DFT results

Crystal  Symmetry  Case  expt.  Theory  Remark  ΔHf [eV/atom]
C1 N2 Nb1 Ta2  Cm, No. 8  -  -  revTPSS  doubtful: it includes the strain energy of another functional's geometry  -0.90
GeVCSn  R3m  -  -  MACE-MPA-0 (machine-learned potential)  doubtful: it includes the strain energy of another functional's geometry  0.33
Hf1 Mo1 Si4 Ti2  Pmmm, No. 47  -  -  PET-OMAD-S (machine-learned potential)  -  -0.46
Ga2 S2 Te1  I4/mmm, No. 139  -  -  WC  doubtful: it includes the strain energy of another functional's geometry  -0.11
Ta5Fe4Si4  I4/m  -  -  PBE  -  -0.56
C1 O1 Sn1 Sr1  P3m1, No. 156  -  -  MACE-MPA-0 (machine-learned potential)  -  -0.74
WMoSe4  -  sheet  -  MACE-MPA-0+D3(BJ) (machine-learned potential)  -  -0.56
Co1 Pd1 Si2  P4mm, No. 99  -  -  PBEsol  -  -0.54
Co1 Cu3 Fe2 Pt2  Pmm2, No. 25  -  -  PBE  doubtful: it includes the strain energy of another functional's geometry  -0.02
B2 Si1 V5  I4/mcm, No. 140  -  -  PBEsol  -  -0.74
NaMnF4  P21/c  -  -  PBE+U  -  -2.92
Ga1 In2 O6 Y1  R3, No. 146  -  -  SevenNet-0 (machine-learned potential)  -  -2.12
As4 In2 N3 Sb3  P3m1, No. 156  -  -  r2SCAN+rVV10  -  0.42
YTaO4 (yttrium orthotantalate)  P-4m2, No. 115  -  YTaO4 (M' monoclinic, P2/c): formation enthalpy = -3.571 eV/atom (powder, 298 K, oxide melt solution calorimetry with literature oxide enthalpies)  WC  doubtful: it includes the strain energy of another functional's geometry  -3.22
Ge1 O4 Ti1  I4_1md, No. 109  -  -  MACE-MPA-0 (machine-learned potential)  -  -2.46
Ba1 Cl10 Eu4  I4/mmm, No. 139  -  -  PBE+U  -  -2.90
Ga3 O6 Sc1  R3, No. 146  -  -  PBEsol  -  -2.28
Hg1 Li1 Mg2  Fm-3m, No. 225  -  -  PBE  -  -0.27
Fe1 La2 O6 Sc1  P4/mmm, No. 123  -  -  vdW-DF-C09  doubtful: it includes the strain energy of another functional's geometry  -3.29
In1 Sb1 Se4  Cmmm, No. 65  -  -  r²SCAN  -  -0.15
CuNi2O3  P-3m1  -  -  PBE  doubtful  -0.55
Ag1 Al3  Pm-3m, No. 221  -  -  MACE-MPA-0 (machine-learned potential)  -  0.04
BiScO3  Pm-3m  -  -  PBEsol  -  -2.11
C1 Ge1 Si2  R3m, No. 160  -  -  PBE+D3  -  0.37
ordered Cd0.5Hg0.5BeSe2  P3m1, No. 156  -  -  PET-OMat-S (machine-learned potential)  -  -0.48
TlVO3 (thallium(I) metavanadate)  Pbcm, No. 57  -  -  PBE+U  -  -2.02
ordered InP0.2As0.4Sb0.4  Imm2, No. 44  -  -  MACE-MPA-0+D3(BJ) (machine-learned potential)  -  -0.11
BiSb2Se3  P3m1  -  -  revPBE+D3(BJ)  doubtful: it includes the strain energy of another functional's geometry  -0.28
Bi2 Ge1 S2 Te2  I-4m2, No. 119  -  -  rSCAN  doubtful: it includes the strain energy of another functional's geometry  -0.08
Al2 O9 Sc3 Ti1  P4/mmm, No. 123  -  -  vdW-DF-C09  -  -3.16
MgTiO3 (magnesium titanium trioxide)  C2/m, No. 12  -  MgTiO3 (trigonal, R-3): formation enthalpy = -1572.6 kJ/mol, or -3.2598 eV/atom (298 K)  r²SCAN  -  -3.21
Ba1 Hf1 O6 Ru1 Sr1  F-43m, No. 216  -  -  PBE  -  -2.54